Computed values

crystal & symmetry & theory & result & observed \\
\hline
ZnInAsTe & R3m, rhombohedral & r2SCAN+rVV10 & theoretical density 5.64 g cm⁻³; atomisation energy per atom 2.91 eV/atom & - \\
Cs2Te5 & C2/m, monoclinic & HSE & calculated minimum direct band gap 1.25 eV & - \\
gallium antimonate & P-421m, tetragonal & a calculation of effective masses (r2SCAN on HSE06's structure, without spin-orbit coupling) & average hole effective mass 1.55 m0; conduction-band density of states effective mass 0.26 m0; minimum directional electron effective mass 0.23 m0; maximum directional electron effective mass 0.28 m0; splitting between the lowest and next conduction bands at the conduction band minimum 4.22 eV; density of states effective mass of holes m_dh 1.50 m0 & - \\
KB2P2 & Pmc21 & r²SCAN & magnetic moment 0.00 μ_B/atom & - \\
D024 TiPd3 & P63/mmc, hexagonal & r²SCAN & formation energy -0.66 eV/atom & formation enthalpy = -260 kJ/mol \\
Ca3UAs4 & I4/mmm, tetragonal & Boltzmann equation in r2SCAN+rVV10 & average κ_L at 300 K (BTE, r2SCAN) 9.78 W/(m K) & - \\
GeTe & Pmc21 & r2SCAN+D4 & V/N 28.1 Å³ per atom & GeTe (Fm-3m): volume = 27.27 Å³/atom (diffraction) \\
LuCI & P21/c, monoclinic & r2SCAN+rVV10 & magnetic moment 0.00 μ_B/atom & - \\
Cs2LiPO4 & Cmc21, orthorhombic & G0W0 with spin-orbit coupling & calculated E_g 7.97 eV & - \\
KAcZr2O6 & Cm, monoclinic & r²SCAN & formation energy -3.48 eV/atom & - \\
KCaH3 & Pnma, orthorhombic & r²SCAN & highest Γ-point phonon frequency without LO–TO splitting 1324 cm⁻¹ & - \\
NaBaOsH7 & C2221, orthorhombic & GGA-PBEsol & calculated E_g 2.71 eV & - \\